First-principles data

When BiSI (Pnma) is measured, the smallest direct gap is 1.63 eV (room-temperature photoluminescence peak). AM05 predicts that demicheleite-(I) (BiSI) [Pnma] (remark: it relaxed far from the starting structure) has a computed least direct gap of 1.87 eV.
Experimentally, BAs (F-43m) has a zone-centre LO phonon of 714 cm⁻¹ (zinc blende, Raman scattering). BLYP gives cubic BAs a highest phonon at Γ with LO-TO splitting of 654 cm⁻¹ and a LO phonon at Γ of 654 cm⁻¹.